Calculated properties

Ba2SeTe (R3m, no. 160) by hybrid DFT (HSE06) => calculated energy gap 2.70 eV
Cs2Na2Mg4As3P (I4mm, no. 107), at 2 GPa by DFT-PBEsol => calculated energy gap 0.91 eV
Zn2HgSTe2 (Imm2), on the lattice of Cd2HgSTe2 by HISS => calculated energy gap 1.09 eV
BaHfN2O8 (C2/m, no. 12) by QSGW => calculated energy gap 7.05 eV
CsGeSbI6 (P312, no. 149) by r2SCAN0 => calculated energy gap 3.86 eV
CaZrN2 (R-3m) by hybrid DFT (HSE06) => calculated energy gap 1.42 eV
Sn2CGe (P3m1, no. 156) by DFT (r2SCAN) => calculated energy gap 0.00 eV
W3MoS4O4 (Pm), -3% uniaxial strain along [100] by BEEF-vdW => calculated energy gap 1.04 eV
CsSrBiBr6 (P312, no. 149) by hybrid DFT (HSE06) => calculated energy gap 4.51 eV
Ir2C (Pnnm, no. 58) by hybrid DFT (HSE06) => calculated energy gap 0.00 eV
Sc3Zn2Ga (P-3m1, no. 164) by DFT-PBEsol => calculated energy gap 0.00 eV
Ba4RhAsBr2 (P2/m) by WC => calculated energy gap 0.88 eV
Pt10InSn (C2/m, no. 12) by hybrid DFT (HSE06) => calculated energy gap 0.00 eV
geikielite (MgTiO3) (R-3) by hybrid DFT (HSE06) => calculated energy gap 5.34 eV [expt.: band gap 3.7 eV (298 K)]
MgCdSSe (P3m1), at 6 GPa by HSE06@PBE => calculated energy gap 2.99 eV
LaCu2GeSi (I4mm, no. 107) by HISS => calculated energy gap 0.00 eV
AlGaP2O8 (C2, no. 5) by DFT (LDA) => calculated energy gap 4.99 eV
YLaAgCu (F-43m) by HSEsol => calculated energy gap 0.00 eV
PdSnSb (F-43m, no. 216), lattice fixed to that of NiSnSb by sX-LDA => calculated energy gap 0.00 eV
digallium triselenide (Ga2Se3) (Imm2, no. 44), lattice fixed to that of Ga2S3 by hybrid DFT (HSE06) => calculated energy gap 1.86 eV [expt.: unstrained Ga2Se3 (β, Cc): band gap 2.04 eV (77 K, indirect, electroabsorption)]
Na2N2Cl (C2/m) by DFT (r2SCAN) => calculated energy gap 0.00 eV
W3Ru5 (P-6m2, no. 187) by hybrid DFT (HSE06) => calculated energy gap 0.00 eV
Ba3Sb2O8 (R-3m, no. 166), under biaxial strain of +1.2% in the (0001) plane by DFT (r2SCAN) => calculated energy gap 3.58 eV
OsGa2 (I4/mmm, no. 139) by DFT-PBEsol => calculated energy gap 0.00 eV
PdCuZn (I4mm, no. 107) by hybrid DFT (HSE06) (remark: doubtful: it relaxed to a cell whose proportions differ from the given one's by over 8%) => calculated energy gap 0.00 eV
Cs2RbKF4 (P2/m, no. 10) by HSE12s => calculated energy gap 7.89 eV
CsRbPb2STe2 (Cm, no. 8) by PBE0 => calculated energy gap 1.95 eV
Sc3InN4 (I4/mmm, no. 139), at 3 GPa by DFT-PBEsol => calculated energy gap 0.49 eV
AlSiSe (R-3m, no. 166) by DFT (LDA) => calculated energy gap 1.05 eV
2H-gallium(III) phosphide by GW (G0W0 from HSE06) => calculated energy gap 2.48 eV [expt.: GaP (P63mc): band gap 2.19 eV (nanostructure, film, 10 K, photoluminescence excitation)]
Ag5BrI4 (I4/mmm, no. 139), under biaxial strain of +1% in the (110) plane by DSH+SOC => calculated energy gap 2.30 eV
In2Al3P4Sb (R3m, no. 160), under biaxial strain of +1% in the (11-20) plane by DFT (r2SCAN) => calculated energy gap 0.82 eV